DFT results

formula  symmetry  system  experiment  method  remark  result
Ba4 O3  R-3m, no. 166  -  -  SCAN+rVV10  doubtful: it includes the strain energy of another functional's geometry  heat of formation -2.43 eV atom⁻¹
ordered Ti0.8Zr0.2Fe  P4/mmm, no. 123  -  -  MACE-MPA-0 (machine-learned potential)  -  heat of formation -0.34 eV atom⁻¹
Pb2P2O5  Immm  -  -  r²SCAN  -  volumetric mass density 5.271 g/cm^3; average nearest-neighbor distance 1.828 Å; a-axis lattice constant 4.063 Å; lattice parameter b 5.633 Å; c 15.31 Å; average nearest-neighbor distance at the 3-coordinate P site 1.655 Å
O6 Pd3 Zn1  Cmmm, no. 65  -  -  PET-OMAD-S (machine-learned potential)  -  volume 10.9 Å³ per atom
TaAg2  Immm  -  -  vdW-DF-cx  -  calculated bandgap energy 0.00 eV
Cu2 Te3 Zr1  P21/m, no. 11  -  -  rev-vdW-DF2  -  heat of formation -0.48 eV atom⁻¹
Br2 C1 O1 S1  P21/c, no. 14  lattice fixed to that of CCl2OS  -  HSE06+D3(BJ)  -  B_0 15 GPa
Cu1 Ga1 Y1  C2/m, no. 12  -  -  SevenNet-0 (machine-learned potential)  -  heat of formation -0.52 eV atom⁻¹
Cd1 K2 O4 Ti1  I-4, no. 82  -  -  GGA-PBEsol  without LO-TO splitting  highest Γ-point phonon frequency 747 1/cm
Al1 Co2 Si1  Fm-3m, no. 225  ferromagnetic  -  GGA-PBEsol  -  a-axis lattice constant 5.561 Å; volumetric mass density 6.680 g/cm^3; average nearest-neighbor distance 2.408 Å
Cu2CoO3  Pmmn  -  volume 9.98 Å³/atom (diffraction)  r²SCAN  -  volume 10.2 Å³ per atom
Fe1 O4 Sb1  I41md, no. 109  lattice fixed to that of FeBiO4  -  r²SCAN  doubtful: a missing or small moment may come from starting with too little spin, or none  D(E) averaged from about 0.4 eV below to about 0.4 eV above E_F 0.335 states/eV per atom; highest spin magnetic moment among all atomic sites 3.135 μB
ordered Hf0.8Ti0.2SSe  P3m1, no. 156  (0001) biaxial strain, ε_∥ = +2%, ε_⊥ = 0  -  r2SCANh  -  calculated bandgap energy 0.96 eV
C1 Hf2 Mg2  R-3m, no. 166  -  -  GGA-PBEsol  -  volume 19.4 Å³ per atom
Cr1 Sn2 Te6  C2/m, no. 12  -  -  r2SCAN+rVV10  -  total magnetic moment per atom 0.29 μ_B/atom
LuCo  R-3m  -  -  PBEsol+SOC  doubtful: it includes the strain energy of another functional's geometry  ΔE relative to Cmcm 460.6 meV atom⁻¹